Simulation summary

crystal & symmetry & case & theory & remark & result & experimental value \\
\hline
monoclinic Y$_2$Cl$_3$ & C2/m, No. 12 & +3.6% equibiaxial strain in (001) & DFT-PBE & - & lattice parameter b 3.984 angstrom; density 3.302 g cm⁻³; ⟨d$_{NN}$⟩ 2.742 angstrom; minimum first-shell coordination distance d$_{min}$ of Cl 2.709 angstrom; longest Cl–neighbour distance in the first coordination sphere 2.839 angstrom; (001) out-of-plane strain -1.563 % & Y2Cl3 (C2/m): a = 15.144, b = 3.825, c = 10.077 Å (powder, Guinier X-ray diffraction, on the paper's own axes) \\
triclinic CoY$_6$Br$_{10}$ & P$\bar{1}$, No. 2 & uniaxial strain ∥ [100]: -3% & DFT-PBEsol & doubtful: the cells may differ in a second way, such as a distortion that only some of them made, so their differences needn't come from the stated change & lattice parameter b 8.949 angstrom; lattice constant c 8.982 angstrom; density 4.609 g cm⁻³; ⟨d$_{NN}$⟩ 2.735 angstrom; minimum first-shell coordination distance d$_{min}$ of Co 2.526 angstrom; longest Co–neighbour distance in the first coordination sphere 2.621 angstrom & - \\